First-principles data

| Compound | Symmetry | Case | Method | Atomic volume [Å³ per atom] | measured |
|---|---|---|---|---|---|
| trigonal ScZrCr4 | P-3m1, no. 164 | - | r2SCAN | 17 | - |
| RbCuFeF7 | P21 | - | r²SCAN+U | 14 | - |
| AlB2-type GdB2 | - | - | r2SCAN | 12 | - |
| cubic CsRb2Bi | Fm-3m, no. 225 | - | HSE06 | 47 | - |
| rhombohedral PtICl | R-3m, no. 166 | - | r²SCAN+rVV10 | 29 | - |
| orthorhombic Cs2WO4 | Fddd, no. 70 | - | r²SCAN+rVV10 | 24 | - |
| LuAlCl6 | R3 | - | r²SCAN+rVV10 | 25 | - |
| orthorhombic RbSb | P2_12_12_1, no. 19 | - | PBE | 45 | volume 42.17 Å³/atom (diffraction) |
| cubic YCo3B | Pm-3m, no. 221 | NSP calculation | r2SCAN | 12 | - |
| triclinic CsTl3TiO4 | P1, no. 1 | - | HSEsol | 23 | - |
| rhombohedral Nb6Zn7 | R-3m, no. 166 | NSP calculation | r2SCAN | 15 | - |
| cubic BaGeSi | P2_13, no. 198 | - | PBE | 27 | - |
| tetragonal MnNi2Be | P4/mmm, no. 123 | - | r2SCAN | 10 | - |
| orthorhombic NaLiO | Pnma, no. 62 | - | r2SCAN | 10 | - |
| tetragonal Cr3GeN | P-42_1m, no. 113 | - | r²SCAN+rVV10 | 12 | volume 11.59 Å³/atom (diffraction) |
| triclinic K2SbAs3Te2 | P-1, no. 2 | - | r²SCAN+rVV10 | 33 | - |
| tetragonal Cs3FeO5 | I4/mcm, no. 140 | - | r²SCAN+U | 22 | - |
| orthorhombic Li3AlSiO5 | Pna2_1, no. 33 | NSP calculation | r2SCAN | 10 | Li3AlSiO5 (Pna21): volume 9.91 Å³/atom (296 K, diffraction) |
| Na2LiCrF6 | P21/c | - | r²SCAN+U | 11 | - |
| trigonal AuScP2Se6 | P-31c, no. 163 | - | r²SCAN+rVV10 | 24 | - |
| monoclinic MgSn2F6 | C2/c, no. 15 | - | r2SCAN | 20 | - |
| CsSbCl6 | C2/c | no spin | PBE | 35 | - |
| SrIn4 | C2/m | - | PBE | 29 | - |
| hexagonal Zr2Nb3Sb3 | P6_3/mcm, no. 193 | - | PBE | 21 | - |